With PBE, we obtain for WAs2 (tungsten arsenide) (C2/m) ((010) plane strained biaxially by -1.6%) a calculated VBM–CBM gap of 0.00 eV.

Calculations on LaFeO3 (lanthanum iron oxide) (R3m) with r2SCAN yield a calculated VBM–CBM gap of 1.70 eV.

With optB88-vdW, we obtain for Sr2HfPbO6 (strontium hafnium lead oxide) (Fm-3m) (at 4.5 gigapascals) a calculated VBM–CBM gap of 2.85 eV.

Calculations on ordered Ge0.5Si0.5O2 (P6_3) (at 9 gigapascals) with PBE0@PBE yield a calculated VBM–CBM gap of 7.18 eV.

With LDA, we obtain for Au2SrSnO4 (gold strontium tin oxide) (P-3m1) (ε_biax = +3.6% in the (10-10) plane, all other strains zero) a calculated VBM–CBM gap of 0.00 eV.

Calculations on RbKAg2 (Fm-3m) (at 2 GPa) with AM05 yield a calculated VBM–CBM gap of 0.00 eV.

Calculations on GaAlO3 (gallium aluminum oxide) (Cm) ((100) plane strained biaxially by +0.75%) with PBE yield a calculated VBM–CBM gap of 3.10 eV. As measured, GaAlO3 (alloy, R-3c) has a band gap of 6.45 eV (film, XPS energy-loss onset).

With WC, we obtain for RuWNiAl intermetallic (F-43m) (in the RuCoNiAl lattice) a calculated VBM–CBM gap of 0.00 eV.

With GLLB-SC, we obtain for Cs2AgSbF6 (Fm-3m) a calculated VBM–CBM gap of 4.34 eV.

With TPSS, we obtain for ordered PbS0.5Se0.5 (P3m1) a calculated VBM–CBM gap of 1.30 eV. Experiment gives PbS0.5Se0.5 (alloy, Fm-3m) a band gap of 0.33 eV (300 K).

Calculations on ordered MgS0.5Se0.25Te0.25 (P3m1) with PBE yield a calculated VBM–CBM gap of 1.42 eV.

With PBEsol, we obtain for FeRhPd2 intermetallic (Fm-3m) (in the FeCoPd2 lattice) a calculated VBM–CBM gap of 0.00 eV.

With HSE06@PBE, we obtain for ordered InP0.75As0.25 (Pmm2) a calculated VBM–CBM gap of 1.18 eV.

Calculations on anatase HfO2 (at 9 gigapascals) with WC yield a calculated VBM–CBM gap of 4.37 eV. Experiment gives HfO2 (amorphous) at ambient pressure a band gap of 5.7 eV (electron energy loss spectroscopy).

Calculations on Ca2GaPb (Amm2) (on the lattice of Ca2GaSn) with rev-vdW-DF2 yield a calculated VBM–CBM gap of 0.00 eV.

Calculations on NbW3O8 (niobium tungsten oxide) (P2/m) (in the NbTi3O8 lattice) with PBEsol yield a calculated VBM–CBM gap of 0.00 eV.